First-principles data

GGA-PBEsol gives LaGeSi (I-4m2) (remark: doubtful: it includes the strain energy of another functional's geometry) a ΔH_f of -0.71 eV atom⁻¹.
rSCAN predicts that GeSi7 (Amm2) (-1% biaxial strain in the (100) plane) has a hole effective mass (harmonic mean over directions) of 0.210 mₑ.
GW (G0W0@PBE) predicts that TiSiO4 (F-43m) has a calculated E_g^dir of 7.103 eV.
Measurements on unstrained ZnGeP2 (chalcopyrite, I-42d) find a smallest direct gap of 2.34 eV (298 K, at Gamma). HSE06@PBE gives chalcopyrite ZnGeP2 (I-42d) (+1% uniaxial strain along [001]) a calculated E_g^dir of 2.142 eV.
GGA-PBE gives Cr3C2N (P-62m) (+1.6% equibiaxial strain in (0001), other strain components zero) (remark: doubtful) a mean nearest-neighbour (NN) spacing of 2.044 angstrom, a shortest Cr–neighbor distance in the first coordination shell of 2.040 angstrom and a distance from Cr to its farthest first-shell neighbor of 2.052 angstrom.
In the lab, Y2Ni3Si5 (Ibam) shows a = 9.565, b = 11.128, c = 5.645 Å (X-ray diffraction, on the paper's own axes). GGA-PBE gives Y2Ni3Si5 (Ibam) a unit cell dimension a of 9.587 angstrom, a unit-cell edge length b of 11.14 angstrom and a c lattice constant of 5.643 angstrom.
r2SCAN+D3(BJ) gives LiCuCl2 (R-3m) (12 GPa) a volume of 13.8 Å^3/atom.
GGA-PBE predicts that CSi3O8 (Fmm2) (remark: doubtful: it includes the strain energy of another functional's geometry) has a ΔH_f of -2.12 eV atom⁻¹.